According to hybrid DFT (HSE06), hexagonal Li2O2 (P63/mmc) has a volume per atom of 8 A^3/atom. Experimentally, Li2O2 (P63/mmc) has a volume of 8.47 Å³/atom (diffraction).
At the DFT (r2SCAN) level, KBa2HfTaO7 (No. 129) shows a magnetic moment per atom of 0.0 Bohr magnetons per atom.
According to DFT (r2SCAN), GeSb2Br2 (No. 164) has an ε∞ (r2SCAN) of 8.57.
According to a search for surface states (r2SCAN), forsterite (Mg2SiO4) (Pnma) has a computed surface electronic gap from a semilocal exchange-correlation functional of 4.64 eV.